DFT results

DFT-PBEsol gives InBNP (space group R3m) (remark: doubtful: it includes the strain energy of another functional's geometry) a formation enthalpy of -0.22 eV per atom.
DFT-r2SCAN gives Ta2GeSi3 (space group Amm2) (remark: doubtful: it includes the strain energy of another functional's geometry) a formation enthalpy of -0.30 eV per atom.
DFT-r2SCAN gives sarcopside-type Ni₃P₂O₈ (space group P2₁/c) (remark: doubtful) a hole effective mass (harmonic mean over directions) of 8.322 m_e.
BLYP predicts that Mo₃AlC₂ MAX phase has an electronic density of states near the Fermi level (within about 0.4 eV) of 0.724 states/eV per atom.
DFT-r2SCAN gives YInN₂ (space group R3̄m) (remark: doubtful: it includes the strain energy of another functional's geometry) a formation enthalpy of -0.96 eV per atom.
In experiments on SrSb2O6 (P-31m), the volume is 14.35 Å³/atom (294 K, diffraction). DFT-PBE predicts that PbSb2O6-type strontium metaantimonate (space group P3̄1m) has a mean atomic volume of 15.1 Å³ per atom.
LDA (VWN) gives Ni₂Cu₃ (space group C2/m) (+1.5% biaxial strain parallel to (100), zero out-of-plane strain) (remark: doubtful) an electronic density of states near the Fermi level (within about 0.2 eV) of 0.745 states/eV per atom.
DFT-HSE06 gives Li₂CoTiO₄ (space group P1) (Cm ordering) a net magnetic moment μ of 0.38 μB/atom.
DFT-PBEsol predicts that LaSb₂FeO₆ (space group R3) (at 2.5 gigapascals) has a computed bandgap of 0.86 eV.
optB88-vdW gives Sc₅InN₆ (space group Cmmm) (biaxially strained by +1.5% in the (100) plane) an effective mass of electrons of 0.29 m_e.
DFT-r2SCAN gives an atomically thin sheet of BiSbSeTe₂ (uniaxial strain εyy = +4.5%, y in-plane and ⊥ shortest lattice vector) a unit cell dimension a of 4.224 angstrom, a b lattice parameter of 7.732 angstrom, an average nearest-neighbor distance of 3.020 angstrom, a distance between the outermost atomic planes of 7.042 angstrom, a shortest center-to-vertex distance in the Sb coordination polyhedron of 2.987 angstrom and a maximum distance from Sb to its first-shell neighbors of 3.123 angstrom.
When PbSnO3 (Fd-3m) is measured, the band gap is 2.8 eV (powder, UV-vis diffuse reflectance). GW (G0W0 from PBE) gives lead metastannate (PbSnO₃) (space group P4mm) a computed bandgap of 2.36 eV.
PBE+D3(BJ) predicts that LiAsI₄ (space group C2/m) has a ρ_calc of 5.054 g/cm3, an average nearest-neighbor distance of 2.876 angstrom, a unit cell dimension a of 13.54 angstrom, a b lattice parameter of 4.069 angstrom, a cell parameter along the c axis of 7.114 angstrom and a conventional unit cell angle β of 98.86 °.
DFT-PBE gives ScInN₂ (space group P3m1) (remark: without LO-TO splitting) an ω_max(Γ) of 545 cm^-1.
LDA (VWN) gives an atomically thin sheet of FeCoTe₂ (+0.75% in-plane biaxial strain) (remark: doubtful) an electronic density of states near the Fermi level (within about 0.2 eV) of 0.608 states/eV per atom.
DFT-r2SCAN gives CoCuAl (space group P3m1) a net magnetic moment μ of 0.47 μB/atom.